Computed values

At the HSE06 level, SrPtZn<sub>2</sub>Si (space group #107) shows a calculated bandgap energy of 0.0 eV. At the HISS level, ZrNb<sub>2</sub> (space group #63) shows a calculated bandgap energy of 0.0 eV. According to HSE06, PdF4 (space group Fdd2) (+1.6% biaxial strain in the (001) plane) has a calculated bandgap energy of 2.9 eV. At the LDA level, CoInO<sub>4</sub> (space group #14) (in the IrInO<sub>4</sub> lattice) shows a calculated bandgap energy of 0.0 eV. At the B3PW91 level, Cd<sub>4</sub>HgSeTe<sub>4</sub> (space group #44) shows a calculated bandgap energy of 1.2 eV. According to optB86b-vdW, K<sub>2</sub>ScSbS<sub>4</sub> (space group #10) has a calculated bandgap energy of 1.5 eV. At the PBEsol level, Li<sub>6</sub>SbAs (space group #123) (superlattice period 1 + 1) shows a calculated bandgap energy of 0.8 eV. At the r2SCAN50 level, Ti4Pt4GeSi3 (space group I-42m) shows a calculated bandgap energy of 3.6 eV. According to mBEEF, Pt2AsTe (space group P-6m2) has a calculated bandgap energy of 0.0 eV. At the r2SCAN+D3(BJ) level, K<sub>7</sub>TaO<sub>6</sub> (space group #146) shows a calculated bandgap energy of 2.5 eV. According to vdW-DF-cx, CaYIrRh3 (space group R3m) (+3.6% shear strain between [0001] and [1-100]) has a calculated bandgap energy of 0.0 eV. According to PBEsol, Sb<sub>2</sub>Ga<sub>2</sub>Al<sub>3</sub>As<sub>7</sub> (space group #160) has a calculated bandgap energy of 0.0 eV. At the HISS level, NiSn (space group #221) shows a calculated bandgap energy of 0.0 eV. According to PBEsol, Sn<sub>5</sub>C (space group #156) has a calculated bandgap energy of 0.0 eV. According to HSE06, CaHfPt<sub>2</sub> (space group #123) (in the CaHfNi<sub>2</sub> lattice) has a calculated bandgap energy of 0.0 eV. At the HSE06 level, Mn<sub>2</sub>CoSn (space group #216) (-2% biaxial strain parallel to (111)) shows a calculated bandgap energy of 0.0 eV. At the r2SCAN level, Mn<sub>5</sub>Fe<sub>3</sub> (space group #155) (remark: doubtful) shows a calculated bandgap energy of 0.0 eV. According to r2SCAN, BaPb<sub>3</sub>Te<sub>4</sub> (space group #65) has a calculated bandgap energy of 1.4 eV. At the TASK level, Sc<sub>2</sub>InAlN<sub>4</sub> (space group #156) (P = 8 GPa) shows a calculated bandgap energy of 2.0 eV. According to r2SCAN, molybdenum diphosphide (space group #36) (-1% biaxial strain parallel to (100)) has a calculated bandgap energy of 0.0 eV. As measured, unstrained MoP2 (orthorhombic Cmc21) has a band gap of 0 eV (metallic, no gap). At the optB88-vdW level, BaCu<sub>2</sub>O<sub>2</sub> (space group #141) (+4.5% shear deformation between [100] and [001]) shows a calculated bandgap energy of 1.5 eV. At the HSE06 level, In2PdNi (space group P4/mmm) (+2.25% shear strain between [001] and [100]) shows a calculated bandgap energy of 0.0 eV. At the HSE06+D3(BJ) level, TaMoS<sub>3</sub>Te (space group #156) (-2% biaxial strain parallel to (0001)) shows a calculated bandgap energy of 0.0 eV. At the HISS level, SnC<sub>2</sub>N<sub>2</sub>S<sub>2</sub> (space group #2) shows a calculated bandgap energy of 3.5 eV. Experimentally, it has an optical gap of 3.37 eV (powder, diffuse reflectance).